DFT results

Compound & Space group & Theory & Remark & Result & measured \\
\hline
ordered Mg0.4Cd0.6S0.4Te0.6 & R3m, no. 160 & MACE-MPA-0 (machine-learned potential) & - & C44 10.46 GPa; Poisson's ratio νH in the Hill approximation 0.347; aggregate compressional wave velocity VP 3.582 km s⁻¹; speed of sound (shear waves, polycrystal) 1.732 km s⁻¹; Debye temperature ΘD from the average sound velocity 183.7 K & - \\
Ge6SnSSe6 & R3m, no. 160 & PBEsol & doubtful: it relaxed to a cell whose proportions differ from the given one's by over 8% & C44 36.12 GPa; Poisson's ratio νH in the Hill approximation 0.247; aggregate compressional wave velocity VP 3.931 km s⁻¹; speed of sound (shear waves, polycrystal) 2.279 km s⁻¹; Debye temperature ΘD from the average sound velocity 268.3 K & - \\
VReFe4 & F-43m & PBEsol & - & C44 150.4 GPa; largest atomic spin magnetic moment 1.005 μB; Poisson's ratio νH in the Hill approximation 0.288; aggregate compressional wave velocity VP 6.448 km s⁻¹; speed of sound (shear waves, polycrystal) 3.519 km s⁻¹; Debye temperature ΘD from the average sound velocity 520.5 K & - \\
Na2TlSbO4 & I-42m, no. 121 & SevenNet-l3i5 (machine-learned potential) & doubtful: the cell is unstable against strain in DFT & C44 15.15 GPa; Poisson's ratio νH in the Hill approximation 0.337; aggregate compressional wave velocity VP 3.138 km s⁻¹; speed of sound (shear waves, polycrystal) 1.555 km s⁻¹; Debye temperature ΘD from the average sound velocity 198.4 K & - \\
CaNi2GeSi & P4/nmm & MACE-MPA-0 (machine-learned potential) & - & C44 47.27 GPa; Poisson's ratio νH in the Hill approximation 0.314; aggregate compressional wave velocity VP 5.406 km s⁻¹; speed of sound (shear waves, polycrystal) 2.818 km s⁻¹; Debye temperature ΘD from the average sound velocity 373.0 K & - \\
ordered Mg0.5Hg0.25Zn0.25S & R3m, no. 160 & MACE-MPA-0 (machine-learned potential) & - & C44 17.64 GPa; Poisson's ratio νH in the Hill approximation 0.337; aggregate compressional wave velocity VP 4.593 km s⁻¹; speed of sound (shear waves, polycrystal) 2.276 km s⁻¹; Debye temperature ΘD from the average sound velocity 265.9 K & - \\
Sc4ZrCd5 & P4/mmm, no. 123 & MACE-MPA-0 (machine-learned potential) & - & C44 60.52 GPa; Poisson's ratio νH in the Hill approximation 0.305; aggregate compressional wave velocity VP 4.288 km s⁻¹; speed of sound (shear waves, polycrystal) 2.273 km s⁻¹; Debye temperature ΘD from the average sound velocity 269.0 K & - \\
fcc Cu & - & r²SCAN & - & C44 90.00 GPa; Poisson's ratio νH in the Hill approximation 0.342; aggregate compressional wave velocity VP 5.080 km s⁻¹; speed of sound (shear waves, polycrystal) 2.488 km s⁻¹; Debye temperature ΘD from the average sound velocity 368.8 K & C44 = 75.3 GPa (fcc, single crystal, 298 K), Poisson's ratio = 0.343 (rolled), longitudinal speed of sound = 4660 m/s (sheet, grade M-1, acoustic wave velocities), transverse speed of sound = 2325 m/s (298 K, annealed), Debye temperature = 343 K (compiled low-temperature limit) \\